Computed values

crystal & symmetry & case & experimental value & theory & remark & result \\
\hline
Hf₄Zr₃ScAl₁₂ intermetallic & P1 & - & - & DFT-r2SCAN & - & density ρ 6.155 g/cm3; nearest-neighbor distance averaged over all atoms 2.721 Å; cell parameter a 5.529 Å; cell parameter along the b axis 7.455 Å; c lattice constant 9.552 Å; average bond length from Zr to its 13 closest atoms 3.090 Å \\
Tl₂CuAsO₄ & P2₁ & neutral thallium vacancy (V_{Tl}) (4-fold site), 32-site supercell, all Δμ = 0 relative to the elemental phases & - & DFT-PBEsol & - & formation energy E_f 1.79 eV \\
Cu8Ni4InSn3 & I4mm & - & - & PET-OMat-S (machine-learned potential) & - & transverse wave speed cT in a polycrystalline solid 1.984 km s⁻¹; Debye temperature from elastic wave velocities 277.2 K \\
LaScO₃ (lanthanum scandium oxide) & P2₁/m & - & - & DFT-PBEsol & - & K0 103 GPa \\
MgLa₂HfO₆ (magnesium lanthanum hafnium oxide) & R-3 & (11-20)-oriented surface, film thickness 11.4 Å & - & DFT-HSE06 & - & electron affinity χ 1.53 eV \\
MoW2Ge3Si3 & Amm2 & - & - & PET-OMAD-S (machine-learned potential) & - & VRH shear modulus G 149.9 GPa; VRH Young's modulus 358.4 GPa; largest normal-mode wavenumber at the simulation cell's Brillouin-zone center 373.3 cm⁻¹; excess enthalpy over a mechanical mixture of Fmm2 WGeSi and Fmm2 MoGeSi -1.550 meV/atom; Voigt-Reuss-Hill Poisson ratio ν_VRH 0.195; speed of sound (longitudinal, polycrystalline) 6.287 km s⁻¹ \\
Cs₂KRbTe₂Se₄ & Cm & - & - & PET-OMAD-S (machine-learned potential) & - & VRH shear modulus G 10.60 GPa; VRH Young's modulus 26.52 GPa; largest normal-mode wavenumber at the simulation cell's Brillouin-zone center 202.8 cm⁻¹; excess enthalpy over a mechanical mixture of Cm Cs₂KRbTe₆ and Cm Cs₂KRbSe₆ -50.52 meV/atom; Voigt-Reuss-Hill Poisson ratio ν_VRH 0.251; speed of sound (longitudinal, polycrystalline) 2.622 km s⁻¹ \\
BaBi₂O₆ (barium bismuth oxide) & P-31m & (11-20)-oriented surface, film thickness 8.4 Å & bulk BaBi2O6 (P-31m): optical gap 1.93 eV (diffuse reflectance) & N12-SX & - & theoretical Eg^dir 2.719 eV \\
Mg2La3In & C2/m & Hg substituting for In, 1 in 4 & - & vdW-DF3-opt1 & - & average DOS within approximately ±0.4 eV of the Fermi level 1.030 states/eV per atom \\
Co₄Ag₅Cu₃ intermetallic & P3m1 & gold-on-silver substitution (Au_{Ag}) (site 5 of 5), doped with 5% gold & - & DFT-r2SCAN & - & cell parameter a 2.707 Å; c lattice constant 26.29 Å; ⟨dNN⟩ (dopant site, 12-fold coordination) 2.842 Å; per-atom volume change ΔV/V0 0.234 % \\
WRh intermetallic & P4/mmm & (1 1 0)-oriented surface, film thickness 5.8 Å & - & DFT (LDA) & - & average DOS within approximately ±0.2 eV of the Fermi level 1.125 states/eV per atom \\
RbCO₂ & Pbam & sulfur-on-oxygen substitution (S_{O}) (site 1 of 2), 1-in-16 replacement & - & DFT-HSE06 & - & cell parameter a 6.326 Å; cell parameter along the b axis 11.76 Å; c lattice constant 3.733 Å; mean distance between the dopant and the closest atom 1.696 Å; per-atom volume change ΔV/V0 5.001 % \\
Pd4Au2Cu5 & C2/m & (100) surface, 19.2 Å film & - & DFT-r2SCAN & - & surface energy per unit area 1.66 J m⁻² \\
Ca2MgAu & P4/mmm & - & - & sX-LDA & - & Fermi-surface average of vF 5.842 10⁵ m/s \\
Ca₂SF₂(10-11) & P-3m1 & film thickness 9.0 Å & - & HISS & - & VBM depth below vacuum 2.96 eV \\
La₂Cu₂SO₃ & R-3m & - & - & DFT-PBEsol & - & atomic volume 20.8 A^3/atom \\
Cu₄Zn₂Si₂TeSe₇ & P1 & - & - & DFT-PBEsol & - & E_form -0.34 eV per atom \\
Zr₅InPb₃ intermetallic & P6₃/mcm & mercury-on-indium substitution (Hg_{In}), 1-in-4 replacement & - & SOGGA & - & average DOS within approximately ±0.4 eV of the Fermi level 0.685 states/eV per atom \\
wolframite-type GaTaO₄ & - & rhodium-on-tantalum substitution (Rh_{Ta}), 1-in-4 replacement & - & DFT-PBEsol & - & net spin magnetisation per cell 2 μB; maximum atom-resolved spin moment 0.741 μB \\
Pd₅Sn intermetallic & Cmmm & neutral palladium vacancy (V_{Pd}) (site 3 of 3), 36 atoms per supercell & - & vdW-DF-cx & - & average DOS within approximately ±0.4 eV of the Fermi level 0.758 states/eV per atom \\
PbMn₂Br₆ (lead manganese bromide) & C2/m & - & - & TASK & doubtful & harmonic mean of the directional hole effective masses 4.401 m_e \\
Heusler NbCo₂Al & - & - & ordered moment 0.67 μB (for Co) & r²SCAN+rVV10 & - & average DOS within approximately ±0.4 eV of the Fermi level 0.245 states/eV per atom; near-EF spin polarization 89.87 %; maximum atom-resolved spin moment 1.186 μB \\
GaAlPSb & P3m1 & neutral Ga-on-P antisite (site 1 of 3), 48-atom cell, from the pure elements & - & DFT-PBEsol & - & formation energy E_f 1.91 eV \\
FrPbBi & Imm2 & (010) surface, 14.3 Å film & - & optPBE-vdW & - & surface energy per unit area 0.25 J m⁻² \\
BaPt₂Cu₂Au intermetallic & Cccm & - & - & PET-OMAD-S (machine-learned potential) & - & K0 114 GPa \\
Rh₅Ni intermetallic & P4/mmm & (1 1 0)-oriented surface, film thickness 3.8 Å & - & DFT-PBEsol & - & E_vac − EF 5.32 eV \\
Cs₂MgCrH₆ (cesium magnesium chromium hydride) & P-3m1 & neutral native cesium interstitial (Csᵢ), 30-site supercell, all Δμ = 0 relative to the elemental phases & - & revTPSS & doubtful: it includes the strain energy of another functional's geometry & formation energy E_f 2.40 eV \\
Cd₆S₂SeTe₃ & P3m1 & neutral tellurium-on-cadmium antisite defect (Te_{Cd}) (site 2 of 6), 36-site supercell, all Δμ = 0 relative to the elemental phases & - & DFT (LDA) & doubtful: it includes the strain energy of another functional's geometry & formation energy E_f 2.31 eV \\
LiCl (lithium chloride) & F-43m & cadmium-on-lithium substitution (Cd_{Li}), 1-in-27 replacement & - & AM05 & - & net spin magnetisation per cell 0.997 μB; maximum atom-resolved spin moment 0.314 μB \\
SrPS₄(0 1 0) & P-1 & film thickness 12.7 Å & - & r²SCAN+rVV10 & - & electron affinity χ 4.14 eV \\
Ge3Sb2Se2Te4 & Cm & neutral Te vacancy (site 2 of 4), 33-atom cell, from the pure elements & - & r²SCAN+rVV10 & - & formation energy E_f 1.49 eV \\
MgZnW₂O₈ (magnesium zinc tungsten oxide) & P2 & - & - & DFT-PBEsol & - & atomic volume 11.0 A^3/atom \\